Calculated properties

Task: estimate the r²SCAN result for NbTa2VN4 (P3m1) (under an applied pressure of 3 GPa).
Answer: a 3.103 angstrom, c-axis length 11.74 angstrom, volumetric mass density 9.527 g cm⁻³, mean nearest-neighbour (NN) spacing 1.929 angstrom, shortest Nb–X distance (X in the first shell) 1.977 angstrom and maximum first-shell bond length around niobium 2.111 angstrom

Q: What does PBE+D3(BJ) give for zinc-blende AlAs (F-43m) (+1.5% uniaxial strain along [001]) (remark: without LO-TO splitting)?
A: The highest optical phonon frequency at Γ is 359 cm-1.
When unstrained AlAs (zinc blende, F-43m) is measured, the highest zone-centre phonon is 363 cm⁻¹ (Raman).

Q: What does PBE+D3(BJ) give for NbW2MoSe8 (P3m1) (-1.2% biaxial strain in the (0001) plane)?
A: The volume is 19.7 A^3/atom.

Q: What does PET-OMat-S (machine-learned potential) give for ZrTi3NbN5 (I4mm) (-3% biaxial strain in the (001) plane)?
A: The E_strained − E_unstrained is 35.16 meV/atom and the mean biaxial stress (tension positive) is -18.60 GPa.

Q: What does GGA-PBEsol give for AlMn2ScC (P4/mmm) (ferromagnetic configuration)?
A: The formation energy is -0.23 eV per atom.

Q: What does r²SCAN give for Zn2MgO3 (P6_3mc)?
A: The electron effective mass m* is 0.26 mₑ.

Task: estimate the GGA-PBEsol result for lanthanum ferrite (R-3c) (spin-unpolarized).
Answer: computed Eg 0.00 eV

Q: What does GGA-PBEsol give for SnPbSeTe (P4/mmm) (-2% (001) biaxial strain)?
A: The volume is 28.9 A^3/atom.

Task: estimate the DFT-LDA result for AlGa3Sb4 (Pc).
Answer: volume 28.0 A^3/atom

Task: estimate the r²SCAN result for Sn2Cd2AsP3 (Pc).
Answer: formation energy -0.15 eV per atom

Q: What does GGA-PBE give for InScY2N4 (R3m) (-2.4% (0001) biaxial strain)?
A: The a is 3.306 angstrom, the c-axis length is 33.01 angstrom, the volumetric mass density is 6.277 g cm⁻³, the mean nearest-neighbour (NN) spacing is 2.332 angstrom, the shortest Y–X distance (X in the first shell) is 2.368 angstrom and the maximum first-shell bond length around yttrium is 2.407 angstrom.

Task: estimate the GGA-PBE result for CuNiAl3 (P3m1) (remark: without LO-TO splitting).
Answer: highest optical phonon frequency at Γ 373 cm-1

Task: estimate the GGA-PBEsol result for SiWO5 (I4mm) (remark: doubtful).
Answer: orientationally averaged effective hole mass (harmonic average) 1.315 mₑ

Task: estimate the DFT-LDA result for WMo3S8 (Pmm2).
Answer: computed minimum direct band gap 1.440 eV

Q: What does GGA-PBEsol give for Ge11C (P3m1) (+1.6% biaxial strain in the (0001) plane)?
A: The volume is 21.7 A^3/atom.

Q: What does GGA-PBE give for CoPtSi2 (P21) (+2.25% biaxial strain in the (010) plane, other dimensions held)?
A: The average DOS within approximately ±0.2 eV of the Fermi level is 0.420 states/eV per atom, the E_strained − E_unstrained is 13.90 meV/atom and the mean biaxial stress (tension positive) is 7.160 GPa.